Simulation summary

With PBEsol, we obtain for VPt3 (Pm-3m) (+3% uniaxial strain along [001]) a net magnetization of 0.32 μB per atom. In the lab, unstrained VPt3 (Pm-3m) shows a saturation moment per atom of 0.025 μB (4.2 K, high-field magnetization to 150 kOe).